## In2AlN3 (Cmc21), -0.8% biaxial strain in the (100) plane
PW91 results
volume: 13.8 Å³ per atom

## PbSnSe<sub>2</sub> (R-3m, rhombohedral)
DFT-PBE results
volume: 29.0 Å³ per atom

## Nb<sub>3</sub>Mo<sub>5</sub>N<sub>8</sub> (Cm, monoclinic)
DFT-PBE results
volume: 10.4 Å³ per atom

## GeSi<sub>2</sub>O<sub>6</sub> (C222, orthorhombic), uniaxially strained by -1% along [001]
PET-OMat-S (machine-learned potential) results
volume: 14.9 Å³ per atom

## CdSnSi<sub>2</sub>O<sub>7</sub> (C2, monoclinic)
PBE+D3(BJ) results
volume: 12.1 Å³ per atom

## CaCoSi2O6 (C2/c)
PBE+U results
volume: 11.5 Å³ per atom
experimental value: volume = 11.09 Å³/atom (diffraction)

## ScGa<sub>2</sub>AlO<sub>6</sub> (R3, rhombohedral)
SevenNet-0 (machine-learned potential) results
volume: 10.1 Å³ per atom

## GeSi<sub>3</sub>O<sub>8</sub> (C2/m, monoclinic)
vdW-DF-C09 results
volume: 8.4 Å³ per atom

## SrGeCl<sub>4</sub> (P4/nmm, tetragonal)
optB88-vdW results
volume: 25.6 Å³ per atom

## Y2Sc5N7 (R-3m), +2% biaxial strain in the (0001) plane
DFT (LDA) results
volume: 12.1 Å³ per atom

## cubic TiS<sub>2</sub> (Fd-3m, cubic), at 2 gigapascals
DFT-PBE results
volume: 19.0 Å³ per atom
experimental value: TiS2 (C2/m) at ambient pressure: volume = 39.12 Å³/atom (diffraction)

## chalcopyrite AgInSe<sub>2</sub>, at 3 gigapascals
DFT-PBE results
volume: 27.2 Å³ per atom
experimental value: AgInSe2 (I-42d) at ambient pressure: volume = 27.00 Å³/atom (diffraction)

## lucabindiite (KAs<sub>4</sub>O<sub>6</sub>Cl)
DFT-PBE results
volume: 19.0 Å³ per atom
experimental value: volume = 17.68 Å³/atom (diffraction)

## WMoAl<sub>10</sub> (P312, trigonal), at 16 gigapascals
EAM (force field) results
volume: 14.7 Å³ per atom

## high quartz (SiO<sub>2</sub>), uniaxially strained by +1% along [0001]
DFT-PBEsol results
volume: 14.0 Å³ per atom
experimental value: unstrained SiO2 (P6222): volume = 13.23 Å³/atom (diffraction)

## Ru<sub>3</sub>Al<sub>4</sub> (Cm, monoclinic)
DFT-PBEsol results
volume: 14.5 Å³ per atom